Compound  Space group  Case  Functional  Remark  Result  observed
LiYRhSb  F-43m, no. 216  -  r2SCAN+rVV10  -  mean atomic volume 18.0 Å^3/atom  -
Ga4AlBP6  P3m1, no. 156  -  DFT-LDA  -  electron effective mass m* 0.25 m_0  -
quartz-type GeO2  -  +0.75% uniaxial strain along [1-100]  vdW-DF3-opt2  -  calculated bandgap 3.45 eV  unstrained GeO2 (hexagonal, quartz type, P3121): band gap = 6.6 eV
CaLi4P2  R-3m, no. 166  -  HSE06 hybrid DFT  -  calculated Eg (direct) 2.815 eV; hole effective mass mh* harmonically averaged over directions 0.412 m_0  -
Na3VTe4  R3m  at 3 GPa  MACE-MPA-0+D3(BJ) (machine-learned potential)  -  mean atomic volume 25.8 Å^3/atom  -
KCu2PSe4  I222  -  HSE06 hybrid DFT  -  electron effective mass m* 0.71 m_0  -
KMoOsO6  P-31c  -  DFT (PBEsol)  doubtful  total-energy difference E − E(ordered P312) -0.085 meV atom⁻¹  -
PbGe2Si5  Pmm2, no. 25  -1.2% uniaxial strain along [001]  PET-OMAD-S (machine-learned potential)  -  E(ε) − E(0) 0.756 meV atom⁻¹; uniaxial tensile stress (negative in compression) -0.847 GPa  -
C12H12N2O2  P-1, no. 2  at 3 GPa  r2SCAN+D3(BJ)  -  electron effective mass m* 1.82 m_0  -
ilmenite LiNbO3  -  -  DFT-LDA  doubtful: it includes the strain energy of another functional's geometry  ΔEf -2.87 eV per atom  LiNbO3 (hexagonal, R3c): formation enthalpy = -1365.2 kJ/mol, or -2.8299 eV/atom (298 K)
HfTi4N5  I4/mmm, no. 139  -  DFT (PBEsol)  -  density of states N(E) averaged over approximately EF ± 0.2 eV 0.407 states/eV per atom; Hill shear modulus 188.1 GPa; Hill Young's modulus EH 463.6 GPa; second-order elastic constant C11 530.8 GPa; second-order elastic constant C12 221.5 GPa; second-order elastic constant C13 126.6 GPa  Ti0.8Hf0.2N (alloy, Fm-3m): Young's modulus = 447 GPa (film, Berkovich nanoindentation)
CoIn2SiO6  R3  on the lattice of CoIn2GeO6  r2SCAN meta-GGA  -  highest spin magnetic moment among all atomic sites 2.685 Bohr magnetons  -